We ran r2SCAN+U on FeVO3 (space group R3c) and found that its density is 5.06 g/cm³ and its energy above competing phases is 16 meV/atom.
When NbVOCl5 (space group Cc) is calculated with PBE, the net moment is 0.38 μB/atom.
We ran diffusion Monte Carlo on cohesion (with LDA's fixed nodes, against r2SCAN+rVV10) on LiBeP (space group P4/nmm) and found that its correction by diffusion Monte Carlo to the cohesive energy is -0.27 eV per atom.
When Ag3VO4 (space group Fdd2) is calculated with r2SCAN, the volume is 14.1 Å³/atom. Measurements on Ag3VO4 (C2/c) find a volume of 14.55 Å³/atom (153 K, diffraction).
When LaGaSn (space group P3m1) is calculated with r2SCAN, the energy of formation is -0.81 eV/atom.
When LiAsO3 (space group C2/c) is calculated with r2SCAN, the computed band gap is 4.07 eV.
We ran r2SCAN+rVV10 on Ag2HgI4 (space group P-42m) and found that its computed band gap is 1.36 eV. In the lab, Ag2HgI4 (I-4) shows a band gap of 2.45 eV (nanostructure, diffuse reflectance).
We ran an optimally tuned hybrid (PBE-based, with a spin-orbit correction) on rosiaite-type PbSb2O6 and found that its computed excess of the least direct gap over the band gap, by the optimally tuned hybrid is 0.41 eV.
When L12 Ni3Al is calculated with BEEF-vdW, the energy of formation is -0.42 eV/atom. In the lab, Ni3Al (Pm-3m) shows a formation enthalpy of -150.8 kJ/mol (α').
When W7Co4B7Te2 (space group Cm) is calculated with r2SCAN+rVV10, the volume is 12.4 Å³/atom.
When double perovskite Sr2NiTeO6 (space group C2/m) is calculated with r2SCAN+U, the energy of formation is -2.23 eV/atom.
When BaMnSb2 (space group I4/mmm) is calculated with r2SCAN+rVV10, the net moment is 0.00 μB/atom.
When B14Se5 (space group C2) is calculated with HSE06, the computed band gap is 2.61 eV.
We ran r2SCANh on Ba2HfSnO6 (space group Fm-3m) and found that its computed least direct gap is 5.85 eV, its density is 7.80 g/cm³ and its energy above competing phases is -8 meV/atom.
We ran r2SCAN on KYMn2Te4 (space group Cm) and found that its volume is 32.5 Å³/atom.
We ran r2SCAN on CsMnBi (space group P4/nmm) and found that its net moment is 0.00 μB/atom.
We ran r2SCAN+rVV10 on RbK5S3 (space group Imm2) and found that its net moment is 0.00 μB/atom.
When Mn3Ir4 (space group Cmmm) is calculated with r2SCAN, the volume is 13.7 Å³/atom.
We ran HSE06 on AcNbO4 (space group I41/a) and found that its computed band gap is 6.05 eV.
We ran r2SCAN on EuNb2Si2C (space group P4/mmm) and found that its energy of formation is -0.56 eV/atom.
We ran r2SCAN on δ-AuSn (space group P63/mmc) and found that its density is 11.39 g/cm³, its energy above competing phases is -43 meV/atom, its cohesive energy is 3.47 eV/atom and its states at Fermi level is 0.32 per eV per atom. Experimentally, it has a density of 11.833 g/cm³ (287.8 K, specific gravity of alloy at this composition).
When RbMnP (space group P4/nmm) is calculated with HSE06, the energy of formation is -0.63 eV/atom.
We ran r2SCAN+rVV10 on SrMg2Bi2 (space group P-3m1) and found that its volume is 31.6 Å³/atom.
When SrRu2O6 (space group C2/m) is calculated with r2SCAN, the computed band gap is 0.73 eV. Experimentally, SrRu2O6 (P-31m) has a band gap of 0.4 eV (single crystal, 10 K, Ru L3 RIXS).